First-principles data

crystal; space group; case; experiment; method; V/N [Å^3/atom]
orthorhombic As₃S₄Cl; Pmn2₁; -; -; r²SCAN; 28.4
orthorhombic Cs₄NbAlSb₄; I222; -; -; r²SCAN+rVV10; 43.0
CaO; -; without spin polarization; CaO (Fm-3m): volume 13.92 Å³/atom (298 K, diffraction); r²SCAN; 13.8
monoclinic CaCu₃AlSi; P2/m; -; -; r²SCAN; 15.3